DFT results

compound, space group, case, theory, remark, result, experiment
GaAl3N4, R3m, -, DFT-r2SCAN, -, volume per atom 10.7 Å3/atom, -
AlGaS₂Se, Cm, under biaxial strain of +1% in the (100) plane, GW (G0W0@HSE06), -, "theoretical direct gap Eg,dir 3.767 eV", -
SnNb₅, Cmmm, -, DFT-HSE06, -, density of states N(E) averaged over approximately EF ± 0.2 eV 0.631 states/eV per atom, -
Cd₅SSe₃Te, I4mm, -, DFT-r2SCAN, -, volume per atom 23.7 Å3/atom, -
SrBa₃SSe₃, Pmmm, -, r2SCAN+D3(BJ)-ATM, -, E_f -2.42 eV per atom, -
BaLaNO, R3m, +0.5% biaxial strain in the (10-10) plane, MACE-MPA-0 (machine-learned potential), without LO-TO splitting, highest optical phonon frequency at Γ 410 cm-1, -
SnZn₂Se₃S, Cm, -, PET-OMat-S (machine-learned potential), -, E_f -0.55 eV per atom, -
GeSn₃O₄, Amm2, -, DFT (LDA), doubtful: it includes the strain energy of another functional's geometry, E_f -1.52 eV per atom, -
In₆P₄SbAs, Cm, -, DFT-HSE06, -, E_f -0.29 eV per atom, -
PbCoRuO₆, P312, at 4 gigapascals, DFT-HSE06, -, net magnetization 0.33 Bohr magnetons per atom, -
PdTe₂, Pa3̄, -, DFT-r2SCAN, -, K0 77 GPa, "PdTe2 (trigonal CdI2 type, P-3m1): bulk modulus = 102 GPa (high-pressure X-ray diffraction)"
WLaF₆, Fm3̄m, constrained to the ScWF₆ lattice, DFT-PBEsol, -, frequency of the lowest Γ-point optical mode (negative values denote imaginary frequencies) -193.2 cm-1, -
AlGaN₂, Pmmn, strained +4.5% in shear between [010] and [001], PET-OMAD-S (machine-learned potential), -, E_strained − E_unstrained 13.47 meV/atom; shearing stress 10.95 GPa, -
AlPd₂Hf, P6₃/mmc, -, LAK, -, volume per atom 17.4 Å3/atom, -
PtIr2Cu3, P-6m2, -, LDA (VWN), -, density of states N(E) averaged over approximately EF ± 0.2 eV 1.077 states/eV per atom, -
AlB₃N₃P, Cm, -, DFT-r2SCAN, -, volume per atom 9.9 Å3/atom, -
Ga3AlN4, R3m, +1.6% uniaxial strain along [11-20], GFN1-xTB (tight binding), -, E_strained − E_unstrained 1.413 meV/atom; uniaxial stress σ (positive in tension) 2.206 GPa, -
Ti₃MoC₂Si₂, Pmm2, -, DFT-PBEsol, -, volume per atom 13.2 Å3/atom, -
C₅As₄, R3c, -, rVV10, -, "theoretical direct gap Eg,dir 1.689 eV", -
Nb₅TaK₂O₁₆, P1, -, SevenNet-0 (machine-learned potential), -, volume per atom 13.8 Å3/atom, -
Mg₃Cd₂S₂Te₃, R3m, under biaxial strain of +1% in the (0001) plane, DFT-PBEsol, -, volume per atom 29.8 Å3/atom, -
Pb₅SnS₆, P3̄1m, -, PET-OMat-S (machine-learned potential), -, volume per atom 27.1 Å3/atom, -
Y5ScWO12, P1, -, r2SCAN+rVV10, doubtful, hole conductivity effective mass (directional harmonic mean) 2.600 mₑ, -
NiRhSrBaO₆, F4̄3m, -, rMGGAC, -, net magnetization 0.49 Bohr magnetons per atom, -
Ag2GeSe2Te, Cmc21, -, r2SCAN+SOC, doubtful: it includes the strain energy of another functional's geometry, E_f -0.18 eV per atom, -
SnPd₄Y₂Si₃, Amm2, -, DFT-HSE06, -, volume per atom 18.2 Å3/atom, -
AlAgSiS₄, I4̄, -, DFT-r2SCAN, -, electron effective mass 0.36 mₑ, -
ScLu₂Li₃Te₆, P3̄1m, -, DFT-PBEsol, -, longitudinal acoustic velocity (polycrystalline average) 3.372 km/s; aggregate shear-wave velocity VS 2.038 km/s; Debye temperature (elastic) 227.0 K, -
ZnHgSSe, P3m1, under biaxial strain of +3% in the (0001) plane, DFT-r2SCAN, -, strain perpendicular to the (0001) plane -2.044 %, -
AuPtAg₁₀, Fmmm, under biaxial strain of -1.5% in the (100) plane, SOGGA, -, theoretical energy gap 0.00 eV, -
Cd2HgSe3, Cc, -, Stillinger-Weber (force field), -, volume per atom 27.8 Å3/atom, -
NiCu2, Cmcm, -, DFT-HSE06, -, theoretical energy gap 0.00 eV, -